Computed values

orthorhombic BaPdAg2 (Cmcm, orthorhombic) by r2SCAN meta-GGA => real permittivity ε′ at 633 nm -3.2, ε_2 at 633 nm 10
trigonal FeBPO4(OH)2 (P3221, trigonal) by r2SCAN+U => number of 3p electrons per phosphorus atom in filled states 1.1, occupied P 3p band centre relative to the VBM -7.49 eV, number of 2p electrons per oxygen atom in filled states 5.0, occupied O 2p band centre relative to the VBM -5.27 eV
cubic CeEuCoH6 (F-43m, cubic) by r2SCAN meta-GGA => formation energy per atom -0.57 eV/atom
monoclinic CsKRuO4 (P21/m, monoclinic) by r2SCAN shifted to the HSE06 gap => zero-frequency electronic refractive index 1.86, high-frequency dielectric constant 3.44, n(589 nm) 1.92, birefringence in the long-wavelength limit 0.058, Δn at 589 nm 0.074, direct absorption onset at α = 1 μm⁻¹ 2.74 eV
trigonal Zr2PdZn6 (P-3m1, trigonal) by r2SCAN meta-GGA => abs. cross section per particle volume (small sphere in water, 400–700 nm) 18 μm²/μm³, abs. cross section per particle volume (small sphere in water, 700–1350 nm) 5.0 μm²/μm³
hexagonal Zr3Fe2Zn3 (P-62m, hexagonal) by r2SCAN meta-GGA => resistivity × MFP, worst axis 43.2 ×10⁻¹⁶ Ω m², current spin polarisation P 31 %
triclinic Nb2V5Mo4 (P-1, triclinic) by r2SCAN meta-GGA => plasma frequency 5.41 eV, root-mean-square Fermi velocity 4.11 ×10⁵ m/s, resistivity–mean free path product (ρλ) 7.77 ×10⁻¹⁶ Ω m², min. plasma freq. 4.80 eV, highest plasma frequency ω_p in any direction 5.96 eV, ρ × λ (best axis) 6.20 ×10⁻¹⁶ Ω m²
rhombohedral Ca3NiPt8 (R-3m, rhombohedral) by r2SCAN meta-GGA => total DOS at the Fermi energy calculated with SOC 0.57 per eV per atom, SOC-corrected cohesive energy 5.07 eV/atom
orthorhombic PdCu5Al2 (Pbam, orthorhombic) by r2SCAN meta-GGA => reflectivity (450 nm) 45 %, reflectivity (550 nm) 54 %, reflectivity (633 nm) 72 %, reflectivity (650 nm) 76 %
zirconium thallium carbide MAX phase by r2SCAN meta-GGA => C 2p-band center vs. E_F (occupied states) -3.23 eV
triclinic C8H8Br2CdN2S2 (P-1, triclinic) by r2SCAN+rVV10 => cell volume per atom 13.2 Å3/atom; vs measured: volume = 13.79 Å³/atom (298 K, diffraction)
monoclinic ordered Ba0.5Ca1.5Ag (C2/m, monoclinic) by r2SCAN meta-GGA => number of 5p electrons per barium atom in filled states 6.0, Ba 5p-band center vs. E_F (occupied states) -14.28 eV, number of 4d electrons per silver atom in filled states 9.9, Ag 4d-band center vs. E_F (occupied states) -5.00 eV